Simulation summary

At the HSE06+D3(BJ) level, bismuthinite (bismuth sulfide) shows a theoretical smallest direct gap of 2.059 eV. As measured, Bi2S3 (Pnma) has a smallest direct gap of 1.7 eV (electrodeposited film).
According to PET-OMat-S (machine-learned potential), S4SnV [I-4] has a volume of 28.4 Å³ per atom.
According to r²SCAN, HgInGa4Te8 [P-42m] has a density of 5.801 g/cm³, a mean distance to the nearest neighbour of 2.702 Å, a lattice constant a of 6.122 Å, a lattice constant c of 12.33 Å and a mean distance from the Te site to its 3 nearest neighbours of 2.736 Å.
According to PET-OMat-S (machine-learned potential), Co4Ge4Pt3 [P3m1] has a shear modulus (Hill average) of 36.32 GPa, a Young's modulus (Hill average) of 100.9 GPa, an elastic constant C11 of 233.8 GPa, an elastic constant C12 of 147.4 GPa, an elastic constant C13 of 116.9 GPa and an elastic constant C33 of 168.1 GPa.
At the r²SCAN level, FeO6RuSr [P-31m] (remark: not the ground state) shows a formation energy of -1.64 eV per atom.
According to EV93, Ca3In2O5Se [P4/mmm] has a mean electronic relative permittivity of 4.759 and a long-wavelength refractive index (mean over directions) of 2.182.
At the r²SCAN level, ordered Sn0.1Ge0.1Si0.8 [Imm2] (+2% uniaxial strain along [001]) shows a volume of 21.8 Å³ per atom.
At the GGA-PBEsol level, Fe2N [P-31m] shows a volume of 9.0 Å³ per atom. Experimentally, it has a volume of 9.75 Å³/atom (diffraction).
At the DFT-LDA level, Fe3Ir [P4/mmm] shows a density of states within about 0.2 eV of the Fermi level of 1.064 states/eV per atom, a mean Fermi velocity of 2.917 10⁵ m/s, a spin polarisation near the Fermi level of -2.45 % and a largest spin moment on one atom of 2.471 μB.
According to DFT-LDA, Cu4Nb [I4/m] has a density of states within about 0.2 eV of the Fermi level of 0.656 states/eV per atom.
According to r²SCAN, silver gallium sulfide [P3m1] has an elastic constant C33 of 183.6 GPa, an elastic constant C44 of 15.02 GPa, a Poisson's ratio (Hill average) of 0.379, a longitudinal speed of sound in a polycrystal of 4.559 km/s, a transverse speed of sound in a polycrystal of 2.010 km/s and an elastic Debye temperature of 253.7 K. Experimentally, AgGaS2 (I-42d) has a Poisson's ratio of 0.37 and a Debye temperature of 255 K (T -> 0 K).
At the SOGGA11 level, zinc sulfide [P6_3mc] (+1.5% uniaxial strain along [1-100]) shows a theoretical smallest direct gap of 2.042 eV. Measurements on unstrained ZnS (cubic, F-43m) find a band gap of 3.8 eV (single crystal).
According to OFR2, MgPt9Zr2 [P4/mmm] (+2% biaxial strain in the (110) plane) has a density of states within about 0.4 eV of the Fermi level of 0.565 states/eV per atom.
According to DFT-LDA, Cl2O6P2Zr [P-3m1] has a volume of 15.4 Å³ per atom.
According to r²SCAN, Mo4ScW [C2/m] has a lattice constant a of 10.19 Å, a lattice constant b of 3.176 Å, a lattice constant c of 6.382 Å, a density of 10.39 g/cm³, a mean distance to the nearest neighbour of 2.715 Å and a β of the conventional cell of 108.4 °.
At the GGA-PBEsol level, CoGa2Hf [Cmcm] shows an elastic Debye temperature of 368.0 K.